Calculated properties

## S3 Se5 Sn3 Ti1 (P3m1, #156), -0.8% uniaxial strain parallel to [1-100]
PET-MAD-S 1.6+D3(BJ) (machine-learned potential) results
remark: without LO-TO splitting
top zone-centre optical mode: 342 cm⁻¹

## Bi1 La1 O2 Se1 (P21/m, #11), -3% uniaxial strain parallel to [001]
DFT (PBEsol) results
remark: without LO-TO splitting
top zone-centre optical mode: 444 cm⁻¹

## Ag1 Cu1 Ge2 Sr1 (I-4m2, #119)
PET-OMat-S (machine-learned potential) results
remark: without LO-TO splitting
top zone-centre optical mode: 213 cm⁻¹

## Ga2 Sr1 Y1 Zn2 (P-3m1, #164)
DFT (PBEsol) results
remark: without LO-TO splitting
top zone-centre optical mode: 211 cm⁻¹

## Lu2 O4 Sr1 (Fd-3m, #227)
DFT (PBEsol) results
remark: without LO-TO splitting
top zone-centre optical mode: 580 cm⁻¹

## Pt3 Se8 Sn1 (C2/m, #12)
r2SCAN+D3(BJ) results
remark: without LO-TO splitting
top zone-centre optical mode: 236 cm⁻¹

## Sn3 Te8 Zr1 (R-3m, #166)
r2SCAN+D3(BJ) results
remark: without LO-TO splitting
top zone-centre optical mode: 195 cm⁻¹

## Ta1 Zn1 Zr1 (Imma, #74)
PET-OMAD-S (machine-learned potential) results
remark: without LO-TO splitting
top zone-centre optical mode: 272 cm⁻¹

## V3PdN (Pm-3m)
DFT (PBEsol) results
remark: without LO-TO splitting
top zone-centre optical mode: 736 cm⁻¹

## S5 Se1 V3 (P3m1, #156)
rVV10 results
remark: without LO-TO splitting
top zone-centre optical mode: 401 cm⁻¹

## 10H-ZnS (P63mc), +0.75% biaxial strain in the (11-20) plane
DFT (PBEsol) results
remark: without LO-TO splitting
top zone-centre optical mode: 335 cm⁻¹
experimental value: unstrained ZnS (F-43m): highest zone-centre phonon = 276.9 cm⁻¹ (inelastic neutron scattering at room temperature)

## ordered Cd0.2Zn0.8S0.8Se0.2 (Imm2, #44)
r2SCAN meta-GGA results
remark: without LO-TO splitting
top zone-centre optical mode: 325 cm⁻¹

## LiCuInAlTe4 (I-4), +2% uniaxial strain along [110]
DFT (PBEsol) results
remark: without LO-TO splitting
top zone-centre optical mode: 359 cm⁻¹

## Ag1 Cs4 Cu3 (Pmm2, #25), (001) biaxial strain, ε = -1%
PET-OMat-S (machine-learned potential) results
remark: without LO-TO splitting
top zone-centre optical mode: 187 cm⁻¹

## SnBr2 (C2/m)
vdW-DF-cx results
remark: without LO-TO splitting
top zone-centre optical mode: 156 cm⁻¹

## ordered Zr0.25Ti0.75Si (Cm, #8), +2% strain along [100], no Poisson relaxation
MACE-MPA-0 (machine-learned potential) results
remark: without LO-TO splitting
top zone-centre optical mode: 406 cm⁻¹

## Mn1 O6 Sr2 Te1 (I4/m, #87)
PET-OMat-S (machine-learned potential) results
remark: not the ground state; without LO-TO splitting
top zone-centre optical mode: 665 cm⁻¹

## Ba2Ca2InGa3Al4 (I4mm)
r2SCAN meta-GGA results
remark: without LO-TO splitting
top zone-centre optical mode: 272 cm⁻¹

## Ba2 I6 Sn1 (C2/m, #12)
rVV10 results
remark: without LO-TO splitting
top zone-centre optical mode: 114 cm⁻¹

## InAlS3 (R3c), -1.5% uniaxial strain along [0001]
r2SCAN meta-GGA results
remark: without LO-TO splitting
top zone-centre optical mode: 375 cm⁻¹

## Mo1 O6 Pb3 (R-3, #148)
PET-OMat-S (machine-learned potential) results
remark: without LO-TO splitting
top zone-centre optical mode: 678 cm⁻¹

## Hg1 La1 S2 (Pmma, #51), keeping the LaAuS2 lattice
MACE-MPA-0 (machine-learned potential) results
remark: without LO-TO splitting
top zone-centre optical mode: 309 cm⁻¹

## ordered Sn0.5Ge0.5Se2 (C2/m, #12), (100) biaxial strain, ε = +0.75%
rVV10 results
remark: without LO-TO splitting
top zone-centre optical mode: 228 cm⁻¹

## Mn4Pd3Ni (P4/mmm)
PET-OMat-S (machine-learned potential) results
remark: without LO-TO splitting
top zone-centre optical mode: 228 cm⁻¹